DFT results

Rh2Zn3 (P4/m); r2SCAN; electronic DOS at the Fermi energy 0.22 per eV per atom
monoclinic K2MoO3(C2O4)·H2O (#14); r²SCAN+U+rVV10 shifted to the HSE06 gap; threshold energy for direct absorption of 1 per micrometer 4.53 eV; calculated optical absorption onset relative to Eg 0.06 eV; threshold energy for direct absorption of 10 per micrometer 5.08 eV; direct optical absorption coefficient α at λ = 589 nm 0.00 per μm; photovoltaic efficiency limit of a 0.5 μm film from direct optical transitions 0.0 %
monoclinic Sn2BaS3 (#6); r²SCAN+rVV10; calculated minimum direct band gap 0.97 eV; calculated band gap with SOC 0.95 eV
orthorhombic Ru2BiLaO7 (#74); r2SCAN; worst-axis resistivity scaling figure of merit ρ0 × λ 93.2 ×10⁻¹⁶ Ω m²; spin polarization of the current 82 %
orthorhombic VNi3Te2Se2 (#35); r2SCAN; worst-axis resistivity scaling figure of merit ρ0 × λ 36.9 ×10⁻¹⁶ Ω m²; spin polarization of the current -17 %
tetragonal AuAg2Sc (#119); r2SCAN; worst-axis resistivity scaling figure of merit ρ0 × λ 19.3 ×10⁻¹⁶ Ω m²
Gd2Ge2O7 (P41212); r2SCAN; calculated minimum direct band gap 4.50 eV
orthorhombic Ti3Bi4O12 (#41); r2SCAN; volume 13.1 A^3/atom [experiment: Ti3Bi4O12 (Fmmm): volume 12.97 Å³/atom (diffraction)]
rhombohedral BiAg3Se3 (#161); r²SCAN+rVV10; me* in the ab plane 0.37 m₀; me*[001] 0.49 m₀
trigonal PtThAs (#156); r2SCAN; 450 nm reflectance 42 %; 550 nm reflectance 43 %; 633 nm reflectance 49 %; 650 nm reflectance 50 %
rhombohedral PaHIBr (#160); r²SCAN+rVV10; 450 nm reflectance 15 %; 550 nm reflectance 11 %; 633 nm reflectance 10 %; 650 nm reflectance 10 %
orthorhombic InMnYS3 (#62); r²SCAN+rVV10; hole effective mass along [100] 0.89 m₀; mh* along b 1.0 m₀; m*h,∥c 1.7 m₀